Calculations on ZrS [No. 109] with HSE06 (remark: without LO-TO splitting) yield a highest optical phonon frequency at Γ of 346 cm⁻¹.

With PBEsol, we obtain for Al3CuIr2Zr3 [No. 189] (remark: without LO-TO splitting) a highest optical phonon frequency at Γ of 310 cm⁻¹.

Experiment gives unstrained NbYO4 (M fergusonite (monoclinic), C2/c) a highest zone-centre phonon of 815 cm⁻¹ (powder, Raman-active modes only, Raman spectroscopy). With CHGNet 0.3.0 (machine-learned potential), we obtain for NbYO4 [No. 13] (+2.4% uniaxial strain parallel to [100]) (remark: without LO-TO splitting) a highest optical phonon frequency at Γ of 728 cm⁻¹.

With r2SCAN+D3(BJ), we obtain for ZrHf3O8 [No. 6] (remark: doubtful: it includes the strain energy of another functional's geometry) an E_mix (ref. HfO2 and ZrO2, both Pnma) of 0.358 meV per atom.

Calculations on In5PAs4 [No. 119] (biaxial ε_∥ = +2.4%, (001) plane) with r2SCAN (remark: without LO-TO splitting) yield a highest optical phonon frequency at Γ of 293 cm⁻¹.

Calculations on HfSSe [No. 156] (biaxial ε_∥ = +1%, (0001) plane) with LDA yield a calculated energy gap of 0.58 eV.

With PBEsol, we obtain for CdLi2SiTe4 [No. 121] (remark: doubtful) a static dielectric constant κ of 9.8.

Experiment gives Ba2Ge (Pnma) a volume of 38.42 Å³/atom (diffraction). Calculations on Ba2Ge [No. 225] with r2SCAN yield a cell volume per atom of 42.8 Å³/atom.